Calculated properties

When D03 Fe3Ga is calculated with HSE06+D3, the Fe spin magnetic moment m_s is 3.17 μ_B. In experiments on it, the ordered moment is 1.5 μB (for Fe, 298 K, site A).

When L10 FePt [P4/mmm] is calculated with PBEsol, the Fe spin magnetic moment m_s is 2.89 μ_B and the Pt spin magnetic moment m_s is 0.00 μ_B. As measured, it has an ordered moment of 2.8 μB (for Fe, by neutron diffraction, on a bulk sample).

We ran r2SCAN+rVV10 on Br2Fe [P-3m1, No. 164] and found that its Fe spin magnetic moment m_s is 3.54 μ_B. When Br2Fe (P-3m1) is measured, the ordered moment is 4.2 μB (for Fe, 4.2 K).

We ran revPBE on Fe2BP3O12 [P63/m] and found that its Fe spin magnetic moment m_s is 3.79 μ_B.

We ran LAK on kagome Fe3Sn2 and found that its Fe spin magnetic moment m_s is 2.97 μ_B. In the lab, Fe3Sn2 (R-3m) shows an ordered moment of 2.02 μB (rhombohedral, for Fe, 4.2 K).

When inverse spinel Fe2MgO4 [Imma, No. 74] is calculated with AM05, the Fe spin magnetic moment m_s is 3.23 μ_B. Measurements on Fe2MgO4 (spinel, Fd-3m) find an ordered moment of 2.48 μB (for Fe, Fe3+ on octahedral B site, 14 mol% Mg on A sites, neutron diffraction).

We ran PBEsol with its own U and V on orthoferrite SmFeO3 [Pnma] (on the r2SCAN+U structure) (remark: 4f moments left out) and found that its Fe spin magnetic moment m_s is 3.89 μ_B. In experiments on SmFeO3 (Pnma), the ordered moment is 3.692 μB (single crystal, for Fe, single-crystal neutron diffraction at 300 K).

We ran PBE on marcasite-type FeSe2 and found that its Fe spin magnetic moment m_s is 0.00 μ_B.

We ran LAK on alpha-Fe2O3 [R-3c, No. 167] and found that its Fe spin magnetic moment m_s is 3.83 μ_B. As measured, Fe2O3 (R-3c) has an ordered moment of 5 μB (α, corundum, for Fe, approximate, neutron diffraction).

When calcite-type CFeO3 is calculated with revPBE, the Fe spin magnetic moment m_s is 3.37 μ_B. Measurements on it find an ordered moment of 5 μB (calcite type, for Fe, neutron diffraction).

When inverse Heusler CoFe2Si is calculated with AM05, the Fe spin magnetic moment m_s is 2.58 μ_B and the Co spin magnetic moment m_s is 1.02 μ_B.

When FeNdO3 [Pnma, No. 62] is calculated with revTPSS (remark: 4f moments left out), the Fe spin magnetic moment m_s is 3.63 μ_B. In experiments on it, the ordered moment is 4.57 μB (orthorhombic perovskite, powder, for Fe, neutron diffraction).

We ran RPBE on HoFeO3 [Pnma] (remark: 4f moments left out) and found that its Fe spin magnetic moment m_s is 3.60 μ_B. As measured, HoFeO3 (Pnma) has an ordered moment of 4.6 μB (for Fe, 43 K).

We ran r2SCAN on L12 FeNi3 [Pm-3m, No. 221] and found that its Fe spin magnetic moment m_s is 3.19 μ_B and its Ni spin magnetic moment m_s is 0.81 μ_B. In experiments on it, the ordered moment is 2.97 μB (Cu3Au type (L1_2), for Fe, 298 K, neutron diffraction and magnetization) and the ordered moment is 0.62 μB (for Ni, neutron diffraction).

When orthorhombic perovskite FeO3Tb is calculated with HSEsol (remark: 4f moments left out), the Fe spin magnetic moment m_s is 3.94 μ_B. As measured, it has an ordered moment of 4.8 μB (orthorhombic perovskite, for Fe, neutron diffraction).

We ran LDA on Fe2B2O5 [P-1] and found that its Fe spin magnetic moment m_s is 3.28 μ_B.

We ran optB86b-vdW on Cr2FeO4 [Fd-3m, No. 227] and found that its Fe spin magnetic moment m_s is 3.07 μ_B and its Cr spin magnetic moment m_s is 2.33 μ_B.

When ClFeO [Pmmn, No. 59] is calculated with PBE, the Fe spin magnetic moment m_s is 3.42 μ_B.

We ran r2SCAN on B35 FeGe and found that its Fe spin magnetic moment m_s is 2.37 μ_B. Experimentally, FeGe (P6/mmm) has an ordered moment of 1.6 μB (single crystal, for Fe, 4.2 K, single-crystal neutron diffraction).

We ran revTPSS on schreibersite (Fe3P) and found that its Fe spin magnetic moment m_s is 2.22 μ_B. Experiment gives it an ordered moment of 1.25 μB (for Fe, neutron diffraction).

When CuFeS2 [I-42d] is calculated with revPBE, the Fe spin magnetic moment m_s is 3.06 μ_B. Experimentally, it has an ordered moment of 3.85 μB (chalcopyrite, tetragonal, for Fe, powder neutron diffraction).

We ran revPBE+D3 on D03-ordered AlFe3 and found that its Fe spin magnetic moment m_s is 2.37 μ_B. Experiment gives AlFe3 (Fm-3m) an ordered moment of 2.2 μB (for Fe, Fe site with eight Fe neighbours).

When orthorhombic FeO3Y [Pnma, No. 62] is calculated with vdW-DF2, the Fe spin magnetic moment m_s is 3.54 μ_B.

When BaFe2Se3 [Pnma, No. 62] is calculated with revPBE, the Fe spin magnetic moment m_s is 2.96 μ_B. As measured, BaFe2Se3 (Pnma) has an ordered moment of 2.8 μB (orthorhombic Pnma, powder, for Fe, neutron scattering).